CsAu (Pm$\bar{3}$m, cubic), ε_[001] = -2.4%, uniaxial by PBEsol+D3 (remark: doubtful) => mean electron mass 0.22 electron masses
CsCl-type CsI (Pm$\bar{3}$m, cubic) by SCAN => mean electron mass 0.30 electron masses [measured: electron mass 0.42 m_e (CsCl type, band mass, not polaron mass)]
ordered CsI$_{0.75}$Br$_{0.25}$ (Im$\bar{3}$m, cubic) by PBE => mean electron mass 0.29 electron masses
cubic K3Bi (Fm-3m) by r²SCAN+D3(BJ) => mean electron mass 0.11 electron masses
CdZn2S3 (I-4m2) by PBEsol => mean electron mass 0.15 electron masses
sphalerite (ZnS), +2.4% (001) biaxial strain, out-of-plane dimension fixed by r²SCAN+D3(BJ) => mean electron mass 0.19 electron masses [measured: unstrained ZnS (cubic, F-43m): electron mass 0.34 m_e]
rocksalt CaS (Fm$\bar{3}$m, cubic), ε_[001] = -2%, uniaxial by PBEsol (remark: doubtful) => mean electron mass 0.40 electron masses
ZnO, +1.5% (0001) biaxial strain by LDA => mean electron mass 0.17 electron masses [measured: unstrained ZnO (P63mc): electron mass 0.24 mₑ]
TlCl (Fm$\bar{3}$m, cubic) by r2SCAN => mean electron mass 0.35 electron masses [measured: TlCl (Pm-3m): electron mass 0.56 m_e (polaron mass, cyclotron resonance)]
MgO, shear strain of +3% between the [001] and [110] directions by PBE+D3(BJ) => mean electron mass 0.35 electron masses
rutile SnO$_{2}$ (P4$_{2}$/mnm, tetragonal), -1.5% (001) biaxial strain, out-of-plane dimension fixed by PBEsol => mean electron mass 0.19 electron masses [measured: unstrained SnO2 (P42/mnm): electron mass 0.3 m_e (density-of-states)]
LiNCO (R3m, rhombohedral) by LDA => mean electron mass 0.66 electron masses
ordered Sc$_{0.5}$In$_{0.5}$N (P3m1, trigonal) by PBEsol => mean electron mass 0.20 electron masses
ZnTe (F-43m), +1% biaxial strain in the (001) plane, other dimensions held by LDA => mean electron mass 0.08 electron masses [measured: unstrained ZnTe (F-43m): electron mass 0.12 m_e (weighted average over directions)]
zincblende Si$_{0.5}$Ge$_{0.5}$ (F$\bar{4}$3m, cubic), external pressure of 1.5 GPa by GFN1-xTB (tight binding) => mean electron mass 0.30 electron masses
rocksalt SrS (Fm$\bar{3}$m, cubic), -0.75% (001) biaxial strain by PBE (remark: doubtful) => mean electron mass 0.41 electron masses
alpha-LiAlO$_{2}$ (R$\bar{3}$m, rhombohedral), +0.8% (11$\bar{2}$0) biaxial strain by r2SCAN => mean electron mass 0.52 electron masses
K$_{4}$H$_{3}$Br (Pm$\bar{3}$m, cubic) by PBEsol => mean electron mass 0.53 electron masses
HfZrSi$_{2}$O$_{8}$ (I$\bar{4}$m2, tetragonal) by PBE => mean electron mass 2.00 electron masses
antifluorite Rb$_{2}$Se (Fm$\bar{3}$m, cubic) by r2SCAN => mean electron mass 0.33 electron masses
zincblende AlP (F$\bar{4}$3m, cubic) by WC => mean electron mass 0.31 electron masses
AlPSe$_{4}$ (I$\bar{4}$, tetragonal) by SCAN => mean electron mass 0.64 electron masses
Al$_{3}$P$_{2}$Sb (I$\bar{4}$m2, tetragonal), keeping the Ga$_{3}$P$_{2}$Sb lattice by PBE (remark: doubtful) => mean electron mass 0.36 electron masses
NaNbS$_{2}$ (P6$_{3}$/mmc, hexagonal), ε_[0001] = -1%, uniaxial by r2SCAN => mean electron mass 0.58 electron masses
Na4H3F (Pm-3m) by PBE => mean electron mass 0.46 electron masses
ordered Ga$_{0.5}$Al$_{0.5}$N (R$\bar{3}$m, rhombohedral), keeping the InAlN$_{2}$ lattice by PBEsol => mean electron mass 0.27 electron masses
wurtzite BN, external pressure of 5 GPa by PBE => mean electron mass 0.41 electron masses
AgNCO (R3m), on the lattice of NaNCO by PBE => mean electron mass 0.70 electron masses
YScGa$_{2}$N$_{4}$ (P4mm, tetragonal) by PBE (remark: doubtful) => mean electron mass 0.27 electron masses
ordered Cd$_{0.5}$Zn$_{0.5}$Te (P$\bar{4}$m2, tetragonal) by WC => mean electron mass 0.07 electron masses
InAl$_{2}$N$_{3}$ (I$\bar{4}$m2, tetragonal) by GLLB-SC => mean electron mass 0.24 electron masses
akimotoite (MgSiO$_{3}$), external pressure of 9 GPa by GLLB-SC => mean electron mass 0.45 electron masses